{"formula": "Pb2Hg2SSe3", "sg": "P3m1", "xc": "DFT (r2SCAN)", "theoretical smallest direct gap [eV]": 0.578}
{"formula": "orthorhombic AgCNS", "case": "+2% (001) biaxial strain", "xc": "DFT (r2SCAN)", "theoretical smallest direct gap [eV]": 2.681}
{"formula": "tetragonal Ca₂AgCuS₂F₂", "sg": "P-4m2", "xc": "B1WC", "theoretical smallest direct gap [eV]": 2.409, "median energy of the optical transitions [eV]": 7.124}
{"formula": "GaBPAs", "sg": "R3m", "xc": "hybrid DFT (HSE06)", "theoretical smallest direct gap [eV]": 1.100}
{"formula": "cubic Sc₂Ti₂O₇", "sg": "Fd-3m", "xc": "DD-r2SCANH", "theoretical smallest direct gap [eV]": 4.263}
{"formula": "rhombohedral potassium bifluoride", "sg": "R-3m", "xc": "DFT (PBEsol)", "theoretical smallest direct gap [eV]": 6.932}
{"formula": "rhombohedral GeI₃", "sg": "R-3", "case": "lattice parameters set to SiI₃ values", "xc": "evGW0@r2SCAN", "theoretical smallest direct gap [eV]": 4.264}
{"formula": "C6H4F4Br2N2", "sg": "P-1", "xc": "r2SCAN+rVV10", "theoretical smallest direct gap [eV]": 3.555}
{"formula": "delafossite ScCuO₂", "sg": "R-3m", "xc": "TPSS", "theoretical smallest direct gap [eV]": 2.316, "measured": "optical gap = 3.88 eV (3-layer polytype, powder, UV-vis absorption spectra)"}
{"formula": "cubic cesium hexafluorohafnate", "sg": "Fm-3m", "xc": "mBEEF", "theoretical smallest direct gap [eV]": 8.405}
{"formula": "InB3N2P2", "sg": "Pmm2", "case": "+3% biaxial strain in the (010) plane, other dimensions held", "xc": "rev-vdW-DF2", "remark": "doubtful: the gap is so narrow that the bands may be crossed or inverted", "theoretical smallest direct gap [eV]": 0.389}
{"formula": "GaY3N4", "sg": "C2/m", "xc": "DFT (PBEsol)", "theoretical smallest direct gap [eV]": 1.231}
{"formula": "tetragonal Mg₃Hg₂S₄Se", "sg": "I-4m2", "xc": "hybrid DFT (HSE06)", "theoretical smallest direct gap [eV]": 1.628}
{"formula": "SrBiPO6", "sg": "P312", "xc": "hybrid DFT (HSE06)", "theoretical smallest direct gap [eV]": 3.301, "hole mass (harmonic mean over directions) [m_e]": 5.113}
{"formula": "C10H10Cl2CdN6O2", "sg": "P-1", "case": "at 1 GPa", "xc": "rev-vdW-DF2", "theoretical smallest direct gap [eV]": 2.327}
{"formula": "PdSBr", "sg": "C2/m", "xc": "HSE12", "theoretical smallest direct gap [eV]": 2.121}
{"formula": "monoclinic In₃Al₃Se₂Te₄", "sg": "Cm", "case": "+0.5% (001) biaxial strain", "xc": "HSE06+D3", "theoretical smallest direct gap [eV]": 1.939, "energy relative to the unstrained cell [meV/atom]": 0.220, "mean in-plane stress, positive in tension [GPa]": 0.220}
{"formula": "tetragonal NaLiTlPO₄", "sg": "I-4", "xc": "DSH", "theoretical smallest direct gap [eV]": 6.109}
{"formula": "trigonal W₂Mo₂S₅Te₃", "sg": "P3m1", "xc": "DFT-LDA", "remark": "doubtful: the gap is so narrow that the bands may be crossed or inverted", "theoretical smallest direct gap [eV]": 0.725}
{"formula": "GaBN2", "sg": "P-6m2", "xc": "DFT-LDA", "remark": "doubtful: it relaxed to a cell whose proportions differ from the given one's by over 8%", "theoretical smallest direct gap [eV]": 1.689}
{"formula": "α-tetrathiafulvalene (C₆H₄S₄)", "sg": "P2₁/c", "case": "pressurized to 8 GPa", "xc": "r2SCAN+D3(BJ)", "theoretical smallest direct gap [eV]": 0.755}
{"formula": "trigonal SnMg₂S₃", "sg": "P3m1", "xc": "DFT-LDA", "theoretical smallest direct gap [eV]": 1.075}
{"formula": "monoclinic NaHgSe", "sg": "C2/m", "case": "ε = +2% along [001], all other strain components zero", "xc": "B3PW91", "theoretical smallest direct gap [eV]": 2.345}
{"formula": "tetragonal Pb₂KCuS₂F₂", "sg": "P-4m2", "xc": "hybrid DFT (HSE06)", "theoretical smallest direct gap [eV]": 2.549}
{"formula": "trigonal Ti₃Sn₂S₃Se₇", "sg": "P3m1", "case": "lattice parameters set to Hf₃Sn₂S₃Se₇ values", "xc": "rev-vdW-DF2", "remark": "doubtful: the gap is so narrow that the bands may be crossed or inverted", "theoretical smallest direct gap [eV]": 0.068}
{"formula": "trigonal Ca₃MgFe₂O₉", "sg": "P-3m1", "xc": "DFT (PBEsol)", "theoretical smallest direct gap [eV]": 0.518}
{"formula": "tetragonal Mg₂ZnO₃", "sg": "I4/mmm", "case": "(100) biaxial strain, ε∥ = +1%, ε⊥ = 0", "xc": "HSE06@PBE", "theoretical smallest direct gap [eV]": 4.856}
{"formula": "rhombohedral Sc₃In₃WO₁₂", "sg": "R3", "xc": "MN12-SX", "remark": "doubtful: the run may have ended in a false, metastable or unconverged electronic or spin state", "theoretical smallest direct gap [eV]": 4.435}
{"formula": "trigonal NaGeBiTe₃", "sg": "P3m1", "xc": "SCAN", "theoretical smallest direct gap [eV]": 1.158}
{"formula": "monoclinic Cu₂ZnGeSTe₃", "sg": "Cm", "case": "(001) biaxial strain, ε∥ = +2.4%, ε⊥ = 0", "xc": "hybrid DFT (HSE06)", "remark": "doubtful", "theoretical smallest direct gap [eV]": 0.550}
{"formula": "monoclinic Ag₂HgSiSe₃Te", "sg": "Cm", "case": "+0.75% (010) biaxial strain", "xc": "DFT (r2SCAN)", "theoretical smallest direct gap [eV]": 0.282}
{"formula": "AgCuHgSnTe4", "sg": "I-4", "xc": "hybrid DFT (HSE06)", "theoretical smallest direct gap [eV]": 0.269}